First-principles data

PBEsol+D3(BJ) run on In2SeS (space group P-3m1), sheet, 1 layer finished: calculated direct gap Eg,dir = 1.764 eV
HSE06@PBE run on trigonal Zn₂SSe (space group P3m1) finished: calculated direct gap Eg,dir = 2.789 eV
HSE06 hybrid DFT run on MgO (magnesium monoxide), (001) surface plane, 17.0 Å thick layer finished: calculated direct gap Eg,dir = 4.984 eV; vs measured: bulk MgO (Fm-3m): band gap 7.8 eV
DFT (PBEsol) run on rhombohedral Pb₂SSe (space group R-3m) finished: calculated direct gap Eg,dir = 0.352 eV; vs measured: PbS0.5Se0.5 (alloy, Fm-3m): band gap 0.33 eV (300 K)
r2SCAN+D3(BJ) run on monoclinic WMoS₂Te₂ (space group Cm) finished: calculated direct gap Eg,dir = 1.088 eV
HSE06@PBE run on orthorhombic AgBiOCl₂ (space group Cmcm), sheet, 2L (remark: doubtful: the cells may differ in a second way, such as a distortion that only some of them made, so their differences needn't come from the stated change) finished: calculated direct gap Eg,dir = 2.633 eV
DFT-LDA run on tetragonal InAlN₂ (110) surface (space group I-42d), 5.0 Å thick layer finished: calculated direct gap Eg,dir = 0.747 eV; vs measured: Al0.5In0.5N (alloy, wurtzite, P63mc): optical gap 2.56 eV (film, sputtered on sapphire, degenerate n-type 10^20-10^21 cm-3, Burstein-Moss shifted)
r2SCAN meta-GGA run on wurtzite zinc monoselenide (10-10) surface, 3.5 Å thick layer finished: calculated direct gap Eg,dir = 2.792 eV; vs measured: bulk ZnSe (wurtzite, P63mc): band gap 2.8 eV
DFT (PBEsol) run on 2H-molybdenum(IV) telluride, sheet, thickness 1 layer finished: calculated direct gap Eg,dir = 1.105 eV; vs measured: bulk MoTe2 (P63/mmc): smallest direct gap 1.03 eV (room-temperature photoluminescence)
HSE06@PBE run on monoclinic GaSe (gallium monoselenide) (space group C2/m), sheet, 3L finished: calculated direct gap Eg,dir = 2.420 eV; vs measured: bulk GaSe (hexagonal layered): smallest direct gap 2.2 eV
r2SCAN meta-GGA run on monoclinic SrSO₃ (strontium sulphite) (space group P2₁/m), (010) surface plane, 7.9 Å thick layer finished: calculated direct gap Eg,dir = 4.606 eV
revPBE run on rhombohedral Li₂TaNbO₆ (space group R-3) finished: calculated direct gap Eg,dir = 2.917 eV